DFT results

1. Cs4HFBr2 (#65): HSEsol theoretical lowest direct bandgap 4.316 eV
2. CuAlO2 (R3m), at 4.5 GPa: GGA-PBE theoretical lowest direct bandgap 1.512 eV
3. BiSb3SeTe5 (#160): r2SCAN+D3(BJ)-ATM theoretical lowest direct bandgap 0.252 eV
4. Pb3ZrSn2O9 (Pmm2), +1% biaxial strain in the (001) plane, other dimensions held: HSE06@PBE theoretical lowest direct bandgap 3.183 eV
5. Cd2HgTe3 (P3m1), +0.75% shear strain between [1-100] and [11-20]: PBE0 theoretical lowest direct bandgap 1.377 eV
6. Na2HPO4 (#4), +1% uniaxial strain along [010]: HSE06@PBE theoretical lowest direct bandgap 6.862 eV
7. willemite-II Si3N4: HSE06@PBE theoretical lowest direct bandgap 5.737 eV; vs lab value: Si3N4 (Fd-3m): band gap = 5.05 eV
8. fluorite-type SnO2, on the lattice of ZrO2: AM05 theoretical lowest direct bandgap 1.692 eV; vs lab value: unstrained SnO2 (P42/mnm): band gap = 3.6 eV (bulk)
9. MoSSe (#187): GGA-PBE (remark: doubtful: the gap is so narrow that the bands may be crossed or inverted) theoretical lowest direct bandgap 0.284 eV
10. Au2O3 (#43): RPBE theoretical lowest direct bandgap 1.129 eV
11. Ge4SSe3 (Pm): GLLB-SC theoretical lowest direct bandgap 1.642 eV
12. Rb2PtC2 (#164), on the lattice of Cs2PtC2: HSE06@PBE theoretical lowest direct bandgap 1.690 eV